DFT results

formula  space group  theory  longitudinal speed of sound [km/s]  transverse speed of sound [km/s]  Debye temperature [K]  experiment
CrSb2  Pnnm  PBE+U  3.72  2.04  229  Debye temperature 281 K (orthorhombic marcasite, single crystal, calorimetric, heat capacity)
tetragonal iron trigallide  P42/mnm  r2SCAN+rVV10  5.60  3.28  433  Debye temperature 382 K (single crystal, calorimetric, T^3 term of heat capacity below 3 K)
Nb2CAs MAX phase  -  SCAN  7.00  4.04  547  Debye temperature 520 K (211 MAX phase, calorimetric)
orthorhombic samarium orthochromite  Pnma  revPBE  6.35  3.49  509  -
hcp thulium  P63/mmc  GGA-PBE  3.06  1.82  193  longitudinal speed of sound 3.02 km/s, transverse speed of sound 1.77 km/s, Debye temperature 200 K (0 K, from elastic constants)
nickel  -  r2SCAN+D4  6.33  3.45  519  longitudinal speed of sound 5.6 km/s (isotropic), transverse speed of sound 3 km/s (polycrystal, 295 K), Debye temperature 440 K (calorimetric)
hexagonal lutecium  P63/mmc  MS2  3.08  1.83  199  longitudinal speed of sound 2.765 km/s (293 K), transverse speed of sound 1.574 km/s (293 K), Debye temperature 166 K (hcp, calorimetric)
B1 lead monosulfide  -  vdW-DF-cx  3.68  2.06  221  longitudinal speed of sound 3.77 km/s (galena), transverse speed of sound 1.9 km/s (300 K, ultrasonic pulse-echo), Debye temperature 229 K (rock salt, 300 K)
tetragonal yttrium nickel borocarbide  I4/mmm  RPBE  6.70  3.47  514  Debye temperature 525 K (body-centred tetragonal borocarbide, single crystal, from elastic constants, resonant ultrasound spectroscopy)
rock-salt NbC  Fm-3m  vdW-DF2  8.22  4.91  706  Debye temperature 637 K (NaCl type, 298 K, diffraction, X-ray Debye-Waller factors)
CsCl-type GdRh  -  r²SCAN  3.81  1.77  217  Debye temperature 198 K (CsCl type, polycrystal, calorimetric, heat pulse calorimetry)
1T-CrTe2  P-3m1  MS2  2.91  1.54  170  -
Cs2CuCl4  Pnma  DFT-LDA  2.63  1.19  127  -
fluorite calcium difluoride  -  r2SCAN+rVV10  6.86  3.73  520  longitudinal speed of sound 6.696 km/s (273.1 K, Hill average of single-crystal constants), transverse speed of sound 3.67 km/s (295.5 K, Hill average of single-crystal constants), Debye temperature 474 K (from Debye-type fit to thermal expansion)
rutile manganous fluoride  P42/mnm  OFR2  5.72  2.55  353  longitudinal speed of sound 5.777 km/s (rutile, 298 K, isotropic Hill average from single-crystal elastic constants, ultrasonic pulse), transverse speed of sound 2.804 km/s (rutile, 298 K, isotropic Hill average from single-crystal elastic constants, resonance), Debye temperature 397.5 K (rutile, 298 K, from elastic constants, from Hill average sound velocities at room temperature, ultrasonic pulse)
cubic LaIn3  Pm-3m  BEEF-vdW  3.38  1.91  207  Debye temperature 168.5 K (calorimetric, from lattice specific heat above 20 K)